6 µm of 3C-AlGa3N4, doped to 1e16 cm⁻³ | Quantum ESPRESSO (PBE) | BV: 824 V | log10(J_tunnel) at VBR: -6.30 A/cm² | hole impact ionization threshold energy: 3.27 eV
Si: silicon with 1 As and 1 B added, and 3 Si removed, structure 5c384b | r2SCAN | energy relative to the starting structure: -0.52 eV
AgTaO3 in R-3c, ion: Mn4+ | a hybrid's calculation of manganese's light (HSE06 ΔSCF on r2SCAN+U's structure, scaled to measurement) | ²E → ⁴A₂ transition energy of Mn⁴⁺: 1.75 eV
trirutile-type MgTa₂O₆ | HSE06 | calculated band gap: 4.44 eV [experiment: band gap 4.28 eV (absorption edge in optical transmission)]
scheelite-type SrCrO₄ | r2SCAN+rVV10 | volume per atom: 13.6 Å³ per atom [experiment: SrCrO4 (P21/c): volume 14.26 Å³/atom (diffraction)]
orthorhombic C4 Fe1 Sc3 in #71, no spin | r2SCAN | enthalpy of formation: -0.48 eV atom⁻¹
monoclinic PdSe₂ | r2SCAN+rVV10 | enthalpy of formation: -0.33 eV atom⁻¹
neutral VV center in 3C-SiC under (+2, +2, −2)% strain | Our DFT code (PBE) | zero-phonon line: 1.205 eV | S (Huang-Rhys factor): 0.788 | Stark dipole Δμz: -3.00 D
orthorhombic La2 S2 Te1 in #62 | r2SCAN | enthalpy of formation: -2.29 eV atom⁻¹
tetragonal Ag2 Br1 I1 in #141 | HSE06 | calculated minimum vertical gap between the valence and conduction bands: 3.49 eV
triclinic Re2 Se4 W1 in #2 | r2SCAN+rVV10 | volume per atom: 21.1 Å³ per atom
ReB2-type WB₂ | r2SCAN | volume per atom: 9.5 Å³ per atom [experiment: WB2 (P6/mmm): volume 8.03 Å³/atom (diffraction)]